First-principles data

DFT (PBE) predicts that GeBiSb3Te7 in #156 has an electron effective mass of 0.11 m_0.

PBEsol+D3 gives LiNaSO4 in #173 an electron effective mass of 0.59 m_0.

DFT (PBE) gives Al4GeSiS10 in #31 (+1.6% biaxial strain in the (001) plane) an electron effective mass of 0.32 m_0.

As measured, MoS2 (P63/mmc) has an electron mass of 0.85 m_e (approximate, electron-doped surface layer, density of order 1e13 cm-2, ARPES). non-SCC DFTB+LJ (tight binding) gives 3R-MoS2 in #160 (-0.5% biaxial strain in the (0001) plane) an electron effective mass of 0.92 m_0.

Experimentally, ZnS (phase not stated) has an electron mass of 0.28 m_e (300 K). DFT (PBEsol) predicts that 4H-ZnS has an electron effective mass of 0.17 m_0.

rev-vdW-DF2 predicts that HfPtS4 in P3m1 (on the lattice of HfSnS4) has an electron effective mass of 0.64 m_0.

GFN1-xTB (tight binding) gives GeSi9 in #160 (+3% biaxial strain in the (0001) plane) an electron effective mass of 0.37 m_0.

DFT (PBE) gives ZrHfO4 in #88 (+1.5% uniaxial strain along [001], other dimensions held) an electron effective mass of 0.90 m_0.

Experiment gives unstrained SiC (zincblende, F-43m) an electron mass of 0.31 m_e. SCAN gives 3C-SiC in F-43m (-1.5% uniaxial strain along [001], other dimensions held) (remark: doubtful: the result may have an error that comes from the set-up or the analysis) an electron effective mass of 0.29 m_0.

DFT-LDA gives In2SeS in #187 (remark: doubtful: the gap is so narrow that the bands may be inverted) an electron effective mass of 0.07 m_0.

DFT-LDA predicts that InGaBN3 in #38 has an electron effective mass of 0.21 m_0.

DFT (PBEsol) gives TiHfBa3O7 in #107 an electron effective mass of 0.67 m_0.

DFT (PBEsol) gives Pb2SbNbO6 in #38 (+0.8% biaxial strain in the (001) plane) an electron effective mass of 0.57 m_0.

r2SCAN meta-GGA gives NaCu3OS in R3m an electron effective mass of 1.48 m_0.

DFT (PBEsol) gives In2YLaO6 in #156 (at 6 GPa) an electron effective mass of 0.33 m_0.

r²SCAN+rVV10 gives ZnPb2F6 in #139 an electron effective mass of 0.78 m_0.

r2SCAN meta-GGA gives Al3GaIn2Sb6 in #156 an electron effective mass of 0.06 m_0.

PBEsol+D3 predicts that Ge2Si3O10 in #5 has an electron effective mass of 0.92 m_0.

RPBE gives PtLiO6Cl in #149 an electron effective mass of 1.60 m_0.

PBE+U predicts that Mn2LiN2F2 in #8 (+0.5% biaxial strain in the (001) plane) (remark: not the ground state; doubtful) has an electron effective mass of 0.94 m_0.

In experiments on Bi2S3 (Pnma), the electron mass is 0.76 m_e (polycrystal, 3.4e+19 carriers per cm³, 295 K). PBE+D3(BJ) predicts that Bi2S3 in #62 has an electron effective mass of 0.40 m_0.

rVV10 gives W2Se3Te in #12 (remark: doubtful) an electron effective mass of 0.59 m_0.

revPBE predicts that AlGa2ScO6 in #146 has an electron effective mass of 0.37 m_0.

DFT (PBE) predicts that TiMg2GeO6 in #146 (-1.6% biaxial strain in the (10-10) plane) has an electron effective mass of 1.41 m_0.

DFT (PBEsol) predicts that SnZrGe4Si2O16 in #8 (-2.4% uniaxial strain along [001], other dimensions held) has an electron effective mass of 0.33 m_0.

GLLB-SC gives MoWSe2Te2 in #156 (+6.75% shear strain between [11-20] and [0001]) (remark: doubtful: the differences between the cells may be largely numerical noise or rounding) an electron effective mass of 0.48 m_0.

RPBE predicts that HgCdMg2Te4 in #8 (-1.5% biaxial strain in the (001) plane) has an electron effective mass of 0.11 m_0.

DFT (PBEsol) gives Sr2Cl2BrI in #160 (+3.6% biaxial strain in the (0001) plane) an electron effective mass of 0.34 m_0.

vdW-DF2 predicts that B2NP in #187 has an electron effective mass of 0.19 m_0.

DFT (PBEsol) predicts that BiRbTe2 in #194 has an electron effective mass of 0.14 m_0.

DFT (PBEsol) gives ZrCaO3 in #99 an electron effective mass of 0.65 m_0.

DFT (PBEsol) predicts that Ba2CaWO6 in I4/m (-1.5% biaxial strain in the (110) plane) has an electron effective mass of 0.80 m_0.